With TASK, we obtain for monoclinic Ir5Nb4Ni3 [#6] a N(E) within ~0.4 eV of E_F of 0.934 states/eV per atom. With r2SCAN+D3(BJ), we obtain for monoclinic Hf3PtS4Te4 [#10] (biaxially strained by +3% in the (100) plane) a N(E) within ~0.4 eV of E_F of 0.240 states/eV per atom, a strain energy E_s of 16.04 meV atom⁻¹ and a direction-averaged in-plane stress σ_ip (positive for tension) of 3.028 GPa. Calculations on monoclinic ordered Hf1.5Ti0.5O [#12] with DFT-r2SCAN yield a N(E) within ~0.4 eV of E_F of 0.376 states/eV per atom. With BLYP, we obtain for tetragonal BPd2 [#140] (in the Co2B lattice) a N(E) within ~0.4 eV of E_F of 0.330 states/eV per atom. Calculations on Sc4ZrS [C2/c] (at 1 GPa) with DFT-PBEsol yield a N(E) within ~0.4 eV of E_F of 1.023 states/eV per atom. With DFT-HSE06, we obtain for tetragonal BaLa5S8 [#82] a N(E) within ~0.4 eV of E_F of 0.477 states/eV per atom. With DFT-r2SCAN, we obtain for monoclinic Fe2V3 [#12] a N(E) within ~0.4 eV of E_F of 1.075 states/eV per atom. With DFT-PBEsol, we obtain for orthorhombic iron distannide [#70] (↑↓↑↓ spin stacking of (001) planes) a N(E) within ~0.4 eV of E_F of 0.760 states/eV per atom, a max. atomic spin moment m_s of 1.625 μ_B and a relative energy vs. the run started from ferromagnetic order of 0.95 meV per Fe atom. When FeSn2 (I4/mcm) is measured, the ordered moment is 1.7 μB (for Fe, 5 K, magnetic structure in MAGNDATA). With DFT-HSE06, we obtain for tetragonal AuNV3 [#123] (in the Mn3AuN lattice) (remark: doubtful: the average over energy may be far from the value at the Fermi level itself, and can even change the other way) a N(E) within ~0.4 eV of E_F of 0.489 states/eV per atom. Calculations on hexagonal AlC6Si5Ti12 [#189] with OFR2 yield a N(E) within ~0.4 eV of E_F of 0.383 states/eV per atom. With vdW-DF-cx, we obtain for orthorhombic CoSiV [#62] ([100]–[010] shear strain: +1.8%) a N(E) within ~0.4 eV of E_F of 0.735 states/eV per atom. Calculations on tetragonal Cu12SnZn3 [#123] with DFT-PBEsol yield a N(E) within ~0.4 eV of E_F of 0.288 states/eV per atom. Calculations on orthorhombic PbSi5 [#42] (-2% axial strain in the [100] direction) with DFT-r2SCAN yield a N(E) within ~0.4 eV of E_F of 0.119 states/eV per atom, a strain energy E_s of 3.832 meV atom⁻¹ and an applied uniaxial stress (σ > 0 for tension) of -2.504 GPa. Calculations on WSn3S2Se6 [P3m1] with revTPSS yield a N(E) within ~0.4 eV of E_F of 0.228 states/eV per atom. With DFT-PBEsol, we obtain for tetragonal ordered In2.5Ga0.5Se4 [#82] a N(E) within ~0.4 eV of E_F of 0.254 states/eV per atom. Calculations on Hf2TaZrS8 [P3m1] with r2SCAN+rVV10 yield a N(E) within ~0.4 eV of E_F of 0.235 states/eV per atom, an arithmetic mean of the Voigt and Reuss shear moduli of 27.86 GPa, a Young's modulus (Voigt–Reuss–Hill average) of 67.90 GPa, a C11 of 151.6 GPa, a C12 of 32.13 GPa and a C13 of 8.82 GPa. Calculations on rhombohedral AsP3Sc8Te4 [#166] with DFT-r2SCAN yield a N(E) within ~0.4 eV of E_F of 0.428 states/eV per atom. With DFT-r2SCAN, we obtain for monoclinic Bi3La4Te [#13] (biaxially strained by -0.5% in the (100) plane) a N(E) within ~0.4 eV of E_F of 0.350 states/eV per atom, a strain energy E_s of 0.447 meV atom⁻¹ and a direction-averaged in-plane stress σ_ip (positive for tension) of -0.395 GPa. With DFT-r2SCAN, we obtain for rhombohedral Ir6Nb4Ta3 [#166] a N(E) within ~0.4 eV of E_F of 0.788 states/eV per atom. Calculations on orthorhombic CaCu2O3 [#59] with HISS yield a N(E) within ~0.4 eV of E_F of 0.190 states/eV per atom. Calculations on Hf2V2SiGe [Cmmm] with BLYP yield a N(E) within ~0.4 eV of E_F of 0.605 states/eV per atom. Calculations on trigonal CNNb2 [#164] (biaxially strained by +0.75% in the (10-10) plane) with DFT-r2SCAN yield a N(E) within ~0.4 eV of E_F of 0.381 states/eV per atom, a strain energy E_s of 2.347 meV atom⁻¹ and a direction-averaged in-plane stress σ_ip (positive for tension) of 4.778 GPa. Calculations on trigonal Hf3Se7TeTi [#156] with TM yield a N(E) within ~0.4 eV of E_F of 0.216 states/eV per atom. With OFR2, we obtain for trigonal CrN6Nb3Ti2 [#156] (in the Hf2Nb3CrN6 lattice) a N(E) within ~0.4 eV of E_F of 0.464 states/eV per atom, a spin polarization near E_F of 2.68 % and a max. atomic spin moment m_s of 2.535 μ_B.